With r²SCAN, we obtain for tetragonal Ga3Ni12Hf (P4/mmm) (remark: the magnetic order is undecided) a largest atomic moment of 0.38 μB, a magnetisation of 0.17 T, a size of the spin polarisation at Fermi level of 69 % and a lead of parallel spins over the best other order of 1 meV per magnetic atom.
With PBE+U, we obtain for triclinic MnCoCaO5 (P-1) a largest atomic moment of 2.70 μB, a magnetisation of 0.00 T and a lead of parallel spins over the best other order of -18 meV per magnetic atom.
With r2SCAN+U, we obtain for Ba2FeZrO6 (Fm-3m) a largest atomic moment of 3.64 μB, a magnetisation of 0.00 T, a size of the spin polarisation at Fermi level of 0.0 % and a lead of parallel spins over the best other order of -9 meV per magnetic atom.
With r2SCAN+rVV10, we obtain for NaCuMn2O6 (Cm) (remark: the magnetic order is undecided) a largest atomic moment of 2.53 μB, a magnetisation of 0.40 T and a lead of parallel spins over the best other order of -80 meV per magnetic atom.
Calculations on orthorhombic MnSeO3 (manganese selenite) (Pnma) with r2SCAN+rVV10 yield a largest atomic moment of 4.19 μB, a magnetisation of 0.00 T and a lead of parallel spins over the best other order of -29 meV per magnetic atom. Measurements on it find an ordered moment of 4.64 μB (perovskite, for Mn, 2.6 K, neutron powder diffraction).
With r²SCAN, we obtain for Ti5Sn4 (P63/mcm) a largest atomic moment of 0.50 μB, a magnetisation of 0.06 T, a size of the spin polarisation at Fermi level of 15 % and a lead of parallel spins over the best other order of 4 meV per magnetic atom.
Calculations on triclinic NiTiO3 (nickel titanium oxide) (P1) with r2SCAN+U yield a largest atomic moment of 1.67 μB, a magnetisation of 0.15 T and a lead of parallel spins over the best other order of -17.1 meV per magnetic atom. Experiment gives NiTiO3 (ilmenite, R-3) an ordered moment of 2.25 μB (for Ni). Experiment gives NiTiO3 (R-3) a saturation moment per atom of 0.446 μB (in a saturating field, 1.5 K, pulsed-field magnetisation).
Calculations on monoclinic ReHgCl6 (C2) with r2SCAN+rVV10 yield a largest atomic moment of 1.75 μB, a magnetisation of 0.00 T and a lead of parallel spins over the best other order of -40 meV per magnetic atom.
With r2SCAN+U+rVV10, we obtain for tetragonal MnClF2 (I4/mcm) a largest atomic moment of 3.41 μB, a magnetisation of 0.69 T, a size of the spin polarisation at Fermi level of 100 % and a lead of parallel spins over the best other order of 59 meV per magnetic atom.
Calculations on tetragonal TaNiSr2O6 (I4/m) with r²SCAN (remark: the magnetic order is undecided) yield a largest atomic moment of 0.91 μB, a magnetisation of 0.10 T, a size of the spin polarisation at Fermi level of 100 % and a lead of parallel spins over the best other order of 0.0 meV per magnetic atom.
Calculations on tetragonal InCu2Ti2 (P4/mbm) with r²SCAN yield a largest atomic moment of 0.47 μB, a magnetisation of 0.00 T, a size of the spin polarisation at Fermi level of 0.0 % and a lead of parallel spins over the best other order of -7 meV per magnetic atom.
Calculations on CrCoSiP (P21) with r²SCAN yield a largest atomic moment of 0.80 μB, a magnetisation of 0.00 T, a size of the spin polarisation at Fermi level of 93 % and a lead of parallel spins over the best other order of -25.2 meV per magnetic atom.
With PBE, we obtain for tetragonal NiCa2N2 (I4/mmm) a largest atomic moment of 0.95 μB, a magnetisation of 0.00 T and a lead of parallel spins over the best other order of -80 meV per magnetic atom.
Calculations on tetragonal CuAgK2F6 (P4/mbm) with r²SCAN yield a largest atomic moment of 0.72 μB, a magnetisation of 0.00 T and a lead of parallel spins over the best other order of -18 meV per magnetic atom.
Calculations on rhombohedral Mn3NiAc4O12 (R-3c) with r2SCAN+U yield a largest atomic moment of 3.23 μB, a magnetisation of 0.61 T, a size of the spin polarisation at Fermi level of 100 % and a lead of parallel spins over the best other order of 67 meV per magnetic atom.
Calculations on V5Co4Ge4 (I-42m) with r²SCAN yield a largest atomic moment of 0.91 μB, a magnetisation of 0.07 T, a size of the spin polarisation at Fermi level of 94 % and a lead of parallel spins over the best other order of 4 meV per magnetic atom.
Calculations on FeInS3 (Cmcm) with r²SCAN yield a largest atomic moment of 3.38 μB, a magnetisation of 0.00 T and a lead of parallel spins over the best other order of -349.1 meV per magnetic atom.
With r²SCAN, we obtain for rhombohedral Gd3HCO2 (R-3m) (remark: the magnetic order is undecided) a largest atomic moment of 6.93 μB, a magnetisation of 0.00 T and a lead of parallel spins over the best other order of -2 meV per magnetic atom.
Calculations on tetragonal CoLiSbO4 (P4_122) with r2SCAN+U yield a largest atomic moment of 2.50 μB, a magnetisation of 0.00 T and a lead of parallel spins over the best other order of -6 meV per magnetic atom.
With r²SCAN, we obtain for trigonal Eu2PH2 (P-3m1) a largest atomic moment of 6.40 μB, a magnetisation of 0.00 T, a size of the spin polarisation at Fermi level of 0.0 % and a lead of parallel spins over the best other order of -12 meV per magnetic atom.
Calculations on rhombohedral Cu4TiTe2 (R-3m) with rev-vdW-DF2 yield a largest atomic moment of 0.81 μB, a magnetisation of 0.09 T, a size of the spin polarisation at Fermi level of 38 % and a lead of parallel spins over the best other order of 8 meV per magnetic atom.
Calculations on tetragonal MnCuAs (P4/nmm) with r²SCAN yield a largest atomic moment of 3.48 μB, a magnetisation of 0.00 T, a size of the spin polarisation at Fermi level of 0.0 % and a lead of parallel spins over the best other order of -111.1 meV per magnetic atom. In experiments on MnCuAs (tetragonal Cu2Sb type, P4/nmm), the ordered moment is 3.6 μB (film, for Mn, 300 K, neutron diffraction).
With r²SCAN, we obtain for rhombohedral Fe5NiO8 (R-3m) a largest atomic moment of 3.68 μB, a magnetisation of 0.48 T, a size of the spin polarisation at Fermi level of 100 % and a lead of parallel spins over the best other order of -273 meV per magnetic atom.
With r²SCAN, we obtain for rhombohedral Fe17Y2 a largest atomic moment of 2.91 μB, a magnetisation of 1.92 T, a size of the spin polarisation at Fermi level of 47 % and a lead of parallel spins over the best other order of 151 meV per magnetic atom. In experiments on it, the ordered moment is 1.94 μB (for Fe, 10 K, neutron powder diffraction) and the saturation moment per atom is 1.737 μB (10 K, neutron powder diffraction).
With r²SCAN, we obtain for orthorhombic FeAg2O4 (Pnma) a largest atomic moment of 1.33 μB, a magnetisation of 0.00 T and a lead of parallel spins over the best other order of -2 meV per magnetic atom.
Calculations on tetragonal Al2Mn2Th (I4/mmm) with r²SCAN yield a largest atomic moment of 3.41 μB, a magnetisation of 0.00 T, a size of the spin polarisation at Fermi level of 0.0 % and a lead of parallel spins over the best other order of -160.7 meV per magnetic atom.
Calculations on tetragonal MnRb3O4 (I-42m) with PBE yield a largest atomic moment of 1.39 μB, a magnetisation of 0.00 T and a lead of parallel spins over the best other order of -2 meV per magnetic atom.
Calculations on Cs3CuF5 (C2/c) with r²SCAN (remark: the magnetic order is undecided) yield a largest atomic moment of 0.74 μB, a magnetisation of 0.05 T and a lead of parallel spins over the best other order of 0.0 meV per magnetic atom.
Calculations on rhombohedral MoMn2CaBa4O12 (R3m) with r2SCAN+U yield a largest atomic moment of 2.54 μB, a magnetisation of 0.00 T and a lead of parallel spins over the best other order of -13 meV per magnetic atom.
Calculations on VMnO3-II with r2SCAN+U yield a largest atomic moment of 4.14 μB, a magnetisation of 0.00 T and a lead of parallel spins over the best other order of -10 meV per magnetic atom.
Calculations on cubic Rh3GdB (Pm-3m) with PBE yield a largest atomic moment of 6.95 μB, a magnetisation of 0.00 T, a size of the spin polarisation at Fermi level of 0.0 % and a lead of parallel spins over the best other order of -1 meV per magnetic atom. Experiment gives it a saturation moment per atom of 1.384 μB (cubic perovskite, powder, in a saturating field, SQUID magnetometry).
Calculations on tetragonal CoCaC (P4_2/mmc) with r²SCAN yield a largest atomic moment of 1.66 μB, a magnetisation of 0.00 T, a size of the spin polarisation at Fermi level of 0.0 % and a lead of parallel spins over the best other order of -131 meV per magnetic atom.